DFT results

Br2GaI (space group P-1), 2 GPa
functional: BEEF-vdW
min. optical phonon freq. at Γ (imag. as negative): 21.83 cm-1

Al3IrNiZnZr3 (space group P-6)
functional: WC
volume: 16.6 Å^3/atom

BaSrSnGe (space group Amm2)
functional: GGA-PBEsol
calculated Eg: 0.00 eV

LaMg2NbO6 (space group I4/m)
functional: HSE06
electron effective mass: 0.36 m_0

Ag2SiSe3 (space group P21/c), -2.4% uniaxial strain along [010]
functional: GGA-PBEsol
strain energy Es: 1.786 meV/atom
axial stress under uniaxial loading (tensile positive): -1.042 GPa

Ga3O6Y (space group R3)
functional: PET-OMAD-S (machine-learned potential)
volume: 10.7 Å^3/atom

InMg2Pd (space group P4/mmm)
functional: r2SCAN+rVV10
volume: 18.3 Å^3/atom

ZrMoS4 (space group Pmmn), +3.6% uniaxial strain along [100]
functional: r2SCAN+D3(BJ)
min. optical phonon freq. at Γ (imag. as negative): 27.20 cm-1

GaLi2Rh (space group F-43m)
functional: HSE06
calculated Eg: 0.00 eV

Al4AsTe3 (space group I4/mmm)
functional: optPBE-vdW
min. optical phonon freq. at Γ (imag. as negative): -83.53 cm-1

CsF6LiPd (space group P312)
functional: GGA-PBEsol
elastic constant C33: 48.24 GPa
elastic constant C44: 11.63 GPa
νH: 0.312
longitudinal wave speed cL in a polycrystal: 3.215 km/s
isotropic aggregate VS: 1.680 km/s
θD from the mean sound velocity: 215.6 K

LaAgZn2 (space group R3m)
functional: HSE06
remark: doubtful: it includes the strain energy of another functional's geometry
formation enthalpy: -0.24 eV per atom

2H-gallium monosulfide
functional: r2SCAN+D3(BJ)
lattice parameter a: 3.577 Å
unit-cell edge length c: 15.48 Å
ρ: 3.942 g/cc
average nearest-neighbor distance ⟨dNN⟩: 2.326 Å
d_min(Ga–first shell): 2.326 Å
longest Ga–neighbour distance in the first coordination sphere: 2.433 Å
expt.: a = 3.587 Å (GaS type), density 3.86 g/cm³ (hexagonal (lamellar))

BeHg2Te5Zn2 (space group R3m)
functional: HSE06
calculated direct band gap: 1.127 eV

AgHS (space group Aem2), -1.5% biaxial strain in the (100) plane
functional: LDA
remark: doubtful: it relaxed to a cell whose proportions differ from the given one's by over 8%
min. optical phonon freq. at Γ (imag. as negative): 52.56 cm-1

InN4Sc2Y (space group P4/mmm)
functional: GGA-PBEsol
electron effective mass: 0.10 m_0

Bi4Se3STe2 (space group Pm)
functional: r2SCAN+D3(BJ)
largest normal-mode wavenumber at the simulation cell's Brillouin-zone center: 217.6 cm-1
ΔH_mix relative to Bi2Se2Te (R-3m) and Bi2S2Te (R-3m): 0.533 meV/atom

GeSi5 (space group I-4m2)
functional: GFN1-xTB (tight binding)
calculated direct band gap: 0.481 eV

CuAu-I-type MnPt, biaxially strained by +0.75% in the (110) plane
functional: SCAN
magnetic moment per atom: 0.00 μB per atom

M'-type gadolinium orthotantalate, biaxially strained by +1% in the (001) plane
functional: HSE06
volume: 12.8 Å^3/atom
expt.: unstrained GdTaO4 (P2/c): volume 12.61 Å³/atom (diffraction)

S4Se4Sn2WZr (space group P-1)
functional: r²SCAN
remark: doubtful: the cell and its end members may not have kept one structure
ΔH_mix relative to ZrWSn2S8 (C2/m) and ZrWSn2Se8 (C2/m): -0.841 meV/atom

Al3PSb2 (space group Imm2), +1.5% biaxial strain in the (001) plane
functional: r²SCAN
volume: 26.6 Å^3/atom

Al2NP (space group Pmc21), -1% biaxial strain in the (010) plane
functional: r²SCAN
strain energy Es: 2.430 meV/atom
mean in-plane stress σ∥ (positive = tensile): -2.596 GPa

CdHg3O6Zn2 (space group P1)
functional: GGA-PBEsol
mean bond length at the Hg site for 4-fold coordination: 2.259 Å